Within HSE06, CuAl8 [No. 139] (ε_biax = -1% in the (001) plane) is found to have a V/N of 15.5 Å^3/atom.
Cu3Sn [No. 139] was studied in PBEsol, where its V/N equals 13.9 Å^3/atom. Measurements on Cu3Sn (Cmcm) find a volume of 14.28 Å³/atom (293 K, diffraction).
Within MACE-MPA-0+D3(BJ) (machine-learned potential), beta-oxygen [No. 166] is found to have a V/N of 20.2 Å^3/atom.
Within EAM (force field), Co2Pt3Ni2 [No. 107] is found to have a V/N of 12.5 Å^3/atom.